DFT results

Ru2Cu3 in R-3m (-1% biaxial strain in the (0001) plane) was studied in DFT (PBE), where its calculated E_gap equals 0.00 eV. Ti2Pt2GeSi in P-4m2 was studied in B3LYP, where its calculated E_gap equals 2.07 eV. Within DFT (PBE), Sn2SeTe in P4/mmm (on the lattice of Pb2SeTe) is found to have a calculated E_gap of 0.00 eV. Within HSE06 hybrid DFT, ZrGeSiO6 in P2 (on the lattice of TiGeSiO6) is found to have a calculated E_gap of 6.54 eV. cubic K2YAuCl6 in #225 was studied in HSE06 hybrid DFT, where its calculated E_gap equals 3.56 eV. Within revTPSS, cubic InS in #225 (at 1 GPa) is found to have a calculated E_gap of 0.00 eV. In the lab, InS (orthorhombic, Pnnm) at ambient pressure shows a band gap of 2.07 eV (4.2 K). tetragonal ordered W0.75Mo0.25O3 in #107 (-3% biaxial strain in the (001) plane) was studied in HSE06@PBE, where its calculated E_gap equals 1.97 eV. orthorhombic CaCO3 in #62 (+2.4% biaxial strain in the (001) plane) was studied in HSE06@PBE, where its calculated E_gap equals 7.09 eV. Within r2SCAN meta-GGA, V5CN4 in R-3m (-1% biaxial strain in the (11-20) plane) is found to have a calculated E_gap of 0.00 eV. rhombohedral Ga5InN6 in #146 was studied in PBEsol0, where its calculated E_gap equals 3.23 eV. Within GFN1-xTB (tight binding), cubic ordered Ge0.125Si0.875 in #215 is found to have a calculated E_gap of 0.23 eV. Within GLLB-SC, tetragonal AlPO4 in #82 (-2.25% biaxial strain in the (001) plane, other dimensions held) is found to have a calculated E_gap of 10.48 eV. When unstrained AlPO4 (phase not stated) is measured, the optical gap is 8.1 eV. Within GW (G0W0@LDA), tetragonal HfO2 (-2.4% biaxial strain in the (001) plane) is found to have a calculated E_gap of 6.46 eV. As measured, unstrained HfO2 (monoclinic, P21/c) has a band gap of 5.7 eV. MgGeN2 in P3m1 (+0.5% biaxial strain in the (0001) plane) was studied in DFT (PBEsol) (remark: doubtful: the gap is so narrow that the bands may be crossed or inverted), where its calculated E_gap equals 0.14 eV. Experimentally, MgGeN2 (Pna21) has a band gap of 4.28 eV (film, optical transmittance). cubic WN2 in #227 (+4.5% uniaxial strain along [001], other dimensions held) was studied in HSE06@PBE, where its calculated E_gap equals 1.41 eV. Within r²SCAN0, GaSc3N4 in P-43m is found to have a calculated E_gap of 4.37 eV. Within DFT (PBEsol), orthorhombic Pb2MgSSe2 in #71 (+3% biaxial strain in the (010) plane, other dimensions held) is found to have a calculated E_gap of 0.66 eV. Within DFT (PBE), orthorhombic TiNiSi2 in #31 (+0.8% biaxial strain in the (001) plane) is found to have a calculated E_gap of 0.00 eV. Within DFT (PBE), PdNi in P-6m2 is found to have a calculated E_gap of 0.00 eV. Nb5Ti3N8 in P2/m was studied in DFT (PBEsol), where its calculated E_gap equals 0.00 eV. Within HSE06@PBE, tetragonal PbCdO2 in #99 is found to have a calculated E_gap of 2.51 eV. Within r2SCAN meta-GGA, cubic PtGe in #221 is found to have a calculated E_gap of 0.00 eV. In experiments on PtGe (Pnma), the band gap is 0 eV (a metal, no gap). Within HSE06 hybrid DFT, a sheet of GeGaSbTe4 is found to have a calculated E_gap of 0.00 eV. Within DFT-LDA, hexagonal Ba2AgAuBi2 in #187 (-1% uniaxial strain along [0001]) is found to have a calculated E_gap of 0.00 eV.